Simulation summary

Within PBE, cubic Ba₂SnTiO₆ in Fm3̄m, #225 (-1% (001) biaxial strain) is found to have a volume per atom of 13.6 Å³/atom.
monoclinic Br₂Cl₃F₃ in Cm, #8 was studied in PBE+D3(BJ), where its longest Br bond length in the first coordination shell equals 2.581 Å.
Within PBEsol, cubic rubidium aluminate (RbAlO₂) in Fd3̄m, #227 (-1.6% (111) biaxial strain) is found to have a conduction-band effective mass of 0.38 m₀.
Within PBEsol, orthorhombic ditantalum pentoxide (Ta₂O₅) in Cmmm, #65 (+1% (001) biaxial strain) is found to have an average electronic part of the relative permittivity of 5.520 and a long-wavelength index of refraction (isotropic average) of 2.349. Measurements on unstrained Ta2O5 (phase not stated) find an electronic permittivity of 4.8 and a refractive index of 2.24 (single crystal, at 514.5 nm).
Within PBEsol, hexagonal ordered Ta₀.₅Nb₀.₅C in P6̄, #174 (-1.2% (0001) biaxial strain) is found to have a volume per atom of 11.8 Å³/atom.
orthorhombic CdAgPO₄ in Cmcm, #63 was studied in RPBE (remark: doubtful: it includes the strain energy of another functional's geometry), where its heat of formation equals -1.29 eV per atom.
Within r²SCAN, rhombohedral ZrSiC₂ in R3m, #160 is found to have a conduction-band effective mass of 0.51 m₀.
Within PBE0, tetragonal lead(II) titanate in P4mm, #99 (ε_biax = +2% in the (110) plane, all other strains zero) is found to have a calculated min. direct gap of 4.658 eV.
monoclinic Pb₃Hf₂TiO₉ in Pm, #6 was studied in TPSS, where its heat of formation equals -2.55 eV per atom.
Within PBEsol, trigonal ordered CrS₀.₅Se₀.₅ in P3m1, #156 is found to have a ρ_calc of 4.142 g cm⁻³, a mean nearest-neighbour (NN) spacing of 2.378 Å, a length of lattice vector a of 3.963 Å, a lattice constant c of 6.336 Å and a mean bond length between the Cr site and its 4 nearest neighbours of 2.416 Å.
Within r²SCAN, trigonal Zr₃TaAl₂C₂ in P3m1, #156 (uniaxially strained by -0.75% along [0001]) is found to have a volume per atom of 16.4 Å³/atom.
Within MEAM (force field), hcp elemental magnesium is found to have a lowest zone-centre optic mode frequency (negative when imaginary) of 139.1 1/cm.
Pd3P2S8 in P-3m1 (-0.5% biaxial strain in the (0001) plane) was studied in PET-OMat-S+D3(BJ) (machine-learned potential), where its volume per atom equals 21.5 Å³/atom. In experiments on unstrained Pd3P2S8 (P-3m1), the volume is 22.54 Å³/atom (diffraction).
rock-salt NaBr in Fm-3m (+2.4% biaxial strain in the (001) plane, other dimensions held) was studied in HSE06@PBE, where its calculated energy gap equals 5.02 eV. Experimentally, unstrained NaBr (NaCl structure, Fm-3m) has a band gap of 7.5 eV.
Within LDA, trigonal Zr₃SSe₄Te in P3m1, #156 (remark: doubtful: it includes the strain energy of another functional's geometry) is found to have a heat of formation of -1.40 eV per atom.
trigonal W₃SnSSe₇ in P3m1, #156 (-0.8% (0001) biaxial strain) was studied in PBE+D3(BJ), where its length of lattice vector a equals 3.276 Å, its lattice constant c equals 26.22 Å, its ρ_calc equals 8.554 g cm⁻³, its mean nearest-neighbour (NN) spacing equals 2.582 Å, its minimum first-shell distance around Sn equals 2.795 Å and its longest Sn bond length in the first coordination shell equals 2.800 Å.
trigonal InBN₂ in P3m1, #156 was studied in LDA (remark: without LO-TO splitting), where its top zone-centre optical mode equals 1155 1/cm.
rhombohedral copper thiogallate (CuGaS₂) in R3̄m, #166 (-3% (0001) biaxial strain) was studied in PBEsol, where its volume per atom equals 14.7 Å³/atom. Experimentally, unstrained CuGaS2 (I-42d) has a volume of 18.72 Å³/atom (diffraction).
zinc blende ZnS in F4̄3m, #216 (uniaxially strained by -0.8% along [001]) was studied in PBEsol, where its conduction-band effective mass equals 0.17 m₀. Experiment gives unstrained ZnS (cubic, F-43m) an electron mass of 0.34 m_e.
trigonal NbWSSe₃ in P3m1, #156 was studied in optB86b-vdW, where its D(E) averaged from about 0.2 eV below to about 0.2 eV above E_F equals 0.490 states/eV per atom.
Ta3Ni2Al4 in C222 was studied in EAM (force field), where its lowest zone-centre optic mode frequency (negative when imaginary) equals -29.55 1/cm.
rhombohedral barium metatitanate (+1.5% (0001) biaxial strain) was studied in GW (G0W0@PBE), where its calculated min. direct gap equals 4.914 eV. As measured, unstrained BaTiO3 (P4mm) has a smallest direct gap of 3.05 eV (298 K, optical absorption).
cubic SrIr₂ in Fd3̄m, #227 (+2% (001) biaxial strain) was studied in PBE, where its D(E) averaged from about 0.2 eV below to about 0.2 eV above E_F equals 1.045 states/eV per atom.
cubic BaAl₂ in Fd3̄m, #227 was studied in r²SCAN, where its volume per atom equals 25.7 Å³/atom.